compound & space group & system & method & remark & result & experiment \\
\hline
delafossite AgAlO2 & R-3m & Ge substituting for Ag, 14.3% Ge & DSH & - & computed widest band gap in the vicinity of the Fermi level 1.448 eV; computed energy gap between occupied and unoccupied states 0.000 eV; M_tot per cell 1 Bohr magnetons; largest single-site spin moment (m_max) 0.278 Bohr magnetons & undoped AgAlO2 (R-3m): optical gap 3.6 eV (powder, diffuse reflectance) \\
cadmium silicon phosphide (CdSiP2) & I-42d & gallium-for-cadmium substitution (Ga_{Cd}), 10% Ga doping & PBEsol & - & computed widest band gap in the vicinity of the Fermi level 1.193 eV; computed energy gap between occupied and unoccupied states 0.000 eV & undoped CdSiP2 (chalcopyrite, I-42d): band gap 2.21 eV \\
ZnGaNO & Pmc21 & neutral Zn-on-Ga antisite, 32-atom cell & LDA & - & computed widest band gap in the vicinity of the Fermi level 1.155 eV; computed energy gap between occupied and unoccupied states 0.000 eV & - \\
AgCu2PS4 & Pmn21 & palladium-for-copper substitution (Pd_{Cu}), 25% Pd doping & LDA & doubtful: the moment doesn't fit the electron count, so bands are partly filled on this k-mesh & computed widest band gap in the vicinity of the Fermi level 0.980 eV; computed energy gap between occupied and unoccupied states 0.000 eV & - \\
Cd3PCl3 & Pm & arsenic-for-phosphorus substitution (As_{P}), 1/4 substitution & HSE12+SOC & - & computed widest band gap in the vicinity of the Fermi level 2.317 eV; computed energy gap between occupied and unoccupied states 2.317 eV & undoped Cd3PCl3 (phase not stated): optical gap 2.7 eV (UV-visible absorption) \\
K2PdSe2 & Immm & neutral selenium-on-palladium antisite defect (Se_{Pd}), calculated in a cell of 35 atoms & DSH & - & computed widest band gap in the vicinity of the Fermi level 2.368 eV; computed energy gap between occupied and unoccupied states 2.368 eV & - \\
MgTiTa2O8 & C2 & neutral tantalum monovacancy (V_{Ta}) (8-fold site), calculated in a cell of 48 atoms & r²SCAN+D3(BJ) & - & computed widest band gap in the vicinity of the Fermi level 2.154 eV; computed energy gap between occupied and unoccupied states 0.596 eV & - \\
PdTl2Cl6 & Fm-3m & Sn substituting for Tl, 1 in 8 & PBEsol & - & computed widest band gap in the vicinity of the Fermi level 0.687 eV; computed energy gap between occupied and unoccupied states 0.000 eV & - \\
potassium tantalate (KTaO3) & Pm-3m & bismuth-for-tantalum substitution (Bi_{Ta}), 1/8 substitution & vdW-DF-C09 & - & computed widest band gap in the vicinity of the Fermi level 0.621 eV; computed energy gap between occupied and unoccupied states 0.621 eV & undoped KTaO3 (cubic perovskite, Pm-3m): band gap 3.57 eV (electroreflectance) \\
HfAsO4F & C2/m & - & GAM & - & computed widest band gap in the vicinity of the Fermi level 4.846 eV; computed energy gap between occupied and unoccupied states 4.846 eV & - \\
MgVI4 & R-3m & - & EV93 & - & computed widest band gap in the vicinity of the Fermi level 1.476 eV; computed energy gap between occupied and unoccupied states 1.476 eV & - \\
In3Al3PAs5 & Pm & S substituting for As (site 3 of 5), 1 in 10 & PBEsol & - & computed widest band gap in the vicinity of the Fermi level 0.446 eV; computed energy gap between occupied and unoccupied states 0.000 eV & - \\
bismuth oxyselenide (Bi2O2Se) & I4/mmm & indium-for-bismuth substitution (In_{Bi}), 10% In doping & HSE06 & - & computed widest band gap in the vicinity of the Fermi level 1.401 eV; computed energy gap between occupied and unoccupied states 1.401 eV & - \\
Ge2Si3 & I-4m2 & neutral germanium self-interstitial (Ge_{i}), calculated in a cell of 50 atoms & SCAN+rVV10 & - & computed widest band gap in the vicinity of the Fermi level 0.567 eV; computed energy gap between occupied and unoccupied states 0.000 eV & - \\
lithium niobite (LiNbO2) & P63/mmc & iridium-for-lithium substitution (Ir_{Li}), 5.56% Ir doping & r²SCAN0 & - & computed widest band gap in the vicinity of the Fermi level 3.160 eV; computed energy gap between occupied and unoccupied states 3.160 eV; M_tot per cell 2 Bohr magnetons; largest single-site spin moment (m_max) 1.494 Bohr magnetons & - \\
Ga2Al3BN6 & R3 & neutral aluminum-on-boron antisite defect (Al_{B}), calculated in a cell of 48 atoms & HSE06 & - & computed widest band gap in the vicinity of the Fermi level 4.925 eV; computed energy gap between occupied and unoccupied states 4.925 eV & - \\
calcium hexafluorozirconate (CaZrF6) & Cmme & strontium-for-calcium substitution (Sr_{Ca}), 1/4 substitution & optB88-vdW & - & computed widest band gap in the vicinity of the Fermi level 6.364 eV; computed energy gap between occupied and unoccupied states 6.364 eV & - \\
LiSb3O8 & P21/c & - & HISS & - & computed widest band gap in the vicinity of the Fermi level 4.075 eV; computed energy gap between occupied and unoccupied states 4.075 eV & - \\
Cd4Se3Te & Amm2 & neutral Se vacancy (site 2 of 2), 32-atom cell & r²SCAN+D4 & - & computed widest band gap in the vicinity of the Fermi level 1.272 eV; computed energy gap between occupied and unoccupied states 1.272 eV & - \\
K2NiF4-type barium orthostannate & - & silver-for-tin substitution (Ag_{Sn}), 1/5 substitution & PBE0 & - & computed widest band gap in the vicinity of the Fermi level 2.344 eV; computed energy gap between occupied and unoccupied states 2.025 eV; M_tot per cell 1 Bohr magnetons; largest single-site spin moment (m_max) 0.359 Bohr magnetons & - \\
Cu2ZnSiSe4 & Pmn21 & - & GW (G0W0@HSE06) & - & computed widest band gap in the vicinity of the Fermi level 1.651 eV; computed energy gap between occupied and unoccupied states 1.651 eV & band gap 2.2 eV (orthorhombic, wurtzite-derived) \\
Cd3STe2 & P3m1 & neutral sulfur monovacancy (V_{S}) (site 1 of 2), calculated in a cell of 48 atoms & vdW-DF2 & - & computed widest band gap in the vicinity of the Fermi level 0.434 eV; computed energy gap between occupied and unoccupied states 0.434 eV & - \\
Mg2Cd4SeTe5 & Pmm2 & neutral cadmium monovacancy (V_{Cd}) (site 3 of 4), calculated in a cell of 24 atoms & PBEsol & doubtful: the moment doesn't fit the electron count, so bands are partly filled on this k-mesh & computed widest band gap in the vicinity of the Fermi level 1.073 eV; computed energy gap between occupied and unoccupied states 0.000 eV & - \\
Pb3SnSSe3 & P1 & neutral selenium-on-tin antisite defect (Se_{Sn}), calculated in a cell of 32 atoms & HSE06 & doubtful: the cells may differ in a second way, such as a distortion that only some of them made, so their differences needn't come from the stated change & computed widest band gap in the vicinity of the Fermi level 0.752 eV; computed energy gap between occupied and unoccupied states 0.752 eV & - \\